GW (G₀W₀@r2SCAN) gives BiLuO3 (space group Pnma) a calculated band-gap energy of 4.41 eV.

r2SCAN+rVV10 gives C10H10ClNO3 (space group P21) an energy above the convex hull of 261 meV/atom, an E_coh of 4.90 eV per atom and a D_calc of 1.62 g cm⁻³.

HSE06 hybrid DFT gives lanthanum tritelluride (LaTe3) (space group Cmcm) a calculated SOC-corrected band gap of 0.00 eV. Measurements on LaTe3 (Cmcm) find a band gap of 0 eV (a metal, no gap).

r2SCAN+rVV10 gives Al2Cs3P3 (space group P21/m) a mean atoms-in-molecules (AIM) charge on Cs of 0.72 e, a mean atoms-in-molecules (AIM) charge on Al of 2.13 e and a mean atoms-in-molecules (AIM) charge on P of -2.14 e.

r2SCAN+rVV10 predicts that ordered ZrGe0.5Si0.5Te (space group P-4m2) has a wavelength of the reflectance dip of 740 nm and a reflectance R(λ_dip) of 35 %.

r2SCAN+rVV10 predicts that C18H16CdN14O2 (space group P-1) has an energy above the convex hull of 229 meV/atom, an E_coh of 4.96 eV per atom and a D_calc of 1.96 g cm⁻³.

r2SCAN meta-GGA predicts that Tl2CoPuCe6 (space group Fm-3m) has a PDOS(EF) of thallium 6p orbitals per eV per atom of Tl of 1.21.

r2SCAN meta-GGA gives Pt7Ge (space group Fm-3m) a Pt–Ge nearest-neighbor distance of 2.78 Å and a closest Pt–Pt contact distance of 2.78 Å.

r2SCAN meta-GGA gives Ag4Mg2ScY (space group R-3m) a main component Vzz of the EFG tensor at Mg of 0.14 ×10²¹ V/m², an asymmetry parameter of the electric field gradient at Mg of 0.00, a Mg quadrupolar coupling constant CQ (absolute value) of 0.686 MHz and a highest Mg NQR frequency of 0.206 MHz.

r2SCAN meta-GGA gives Na2As3 (space group Fmmm) a formation energy from the elements of -0.40 eV per atom.

r2SCAN meta-GGA predicts that Pt2NiSc4 (space group R-3m) has an absorptive part of the interband relative permittivity at 0.5 eV of 38, an absorptive part of the interband relative permittivity at 0.75 eV of 36, an absorptive part of the interband relative permittivity at 1 eV of 38, an absorptive part of the interband relative permittivity at 1.25 eV of 26, an absorptive part of the interband relative permittivity at 1.5 eV of 21 and an absorptive part of the interband relative permittivity at 2 eV of 9.5.

HSE06 hybrid DFT predicts that RbK3O(NO2)2 (space group Immm) has a calculated min. direct gap of 1.42 eV, a calculated SOC-corrected band gap of 1.39 eV and a calculated lowest direct energy gap with spin–orbit effects of 1.42 eV.

r2SCAN with spin–orbit coupling predicts that SrRh2O4 (space group Pnma) has a valence-band spin splitting of 0.00 meV, a valence-band spin-splitting coefficient α of 0.00 eV Å, a spin-orbit-induced spin splitting in the conduction band of 0.00 meV and a coefficient α of the linear-in-k spin splitting in the conduction band of 0.00 eV Å.

r2SCAN meta-GGA predicts that SnAuBa2 (space group P4/mmm) has a width of the hyperbolic region of 0.17 eV and an average imaginary part of the interband relative permittivity (800–2500 nm) of 18.

r2SCAN meta-GGA predicts that PdTa2Hf2 (space group I4/mmm) has a ρ × λ (worst axis) of 16.6 ×10⁻¹⁶ Ω m².

r2SCAN meta-GGA gives Ga2Au3Mg3 (space group C2/m) a R(450 nm) of 81 %, a R(550 nm) of 82 %, a R(633 nm) of 81 % and a R(650 nm) of 81 %.